Calculated properties

C4Cl4S3 (P-1), at 4.5 GPa | SevenNet-l3i5+D3(BJ) (machine-learned potential) | average volume per atom: 15.9 Å³/atom; vs experimental value: C4Cl4S3 (P-1) at ambient pressure: volume = 21.18 Å³/atom (180 K, diffraction)